Benchmark for Sb4S5Cl2 (Pnma)

Volume. Calculations give 25.88 Å³/atom with r2SCAN+rVV10. Experiment gives 25.54 Å³/atom (diffraction).